DFT results

1. AlGa3P4 (I-42m): GFN1-xTB (tight binding) volume 22.2 Å³/atom
2. Zr₂TiC₃ (I4/mmm): PBEsol volume 11.9 Å³/atom
3. NiRhAl2 (P4/mmm): revPBE volume 13.0 Å³/atom
4. NaPCO (R3m): PBEsol volume 21.3 Å³/atom
5. NbWMo (I4mm): SevenNet-l3i5 (machine-learned potential) volume 16.6 Å³/atom
6. galena (PbS) (Fm-3m), at 2 GPa: r2SCAN volume 25.8 Å³/atom [measured: PbS (Fm-3m) at ambient pressure: volume = 25.98 Å³/atom (200 K, diffraction)]
7. ZrWN (P3m1): PET-OMat-S (machine-learned potential) volume 14.0 Å³/atom
8. 3R-CaSi2 (R-3m): PBE+D3(BJ) volume 21.7 Å³/atom [measured: CaSi2 (P-3m1): volume = 22.25 Å³/atom (diffraction)]
9. B2 CoAl (Pm-3m): r2SCAN volume 11.2 Å³/atom
10. Hg (P6/mmm): r2SCAN volume 27.1 Å³/atom [measured: Hg (P21/c): volume = 45.13 Å³/atom (diffraction)]
11. ScAlN₂ (P4̄m2), (001) biaxial strain, ε = -0.8%: PBE volume 12.5 Å³/atom
12. L10 PdPt (P4/mmm): SevenNet-l3i5 (machine-learned potential) volume 15.5 Å³/atom